Calculated properties

Sr3Sc4O9 (R3)
functional: an estimate of Ce³⁺'s light (PBEsol ΔSCF and a learned potential's force constants, scaled to measurement)
estimated Ce³⁺ 5d→4f emission energy: 2.49 eV

LiGeSbTe₃ (P3m1, no. 156)
functional: r2SCAN+rVV10
mean atomic volume: 27.6 Å³/atom

SrAgP (P6₃/mmc, no. 194), elements: metals
functional: r2SCAN
lowest formation energy of an A_B + B_A antisite defect pair: 3.80 eV

CuCdGaS₃ (I4̄2d, no. 122)
functional: derived from HSE06, and from the study of doping limits (r2SCAN, against HSE06's band edges)
energy difference between the n-type and p-type doping limits: 1.16 eV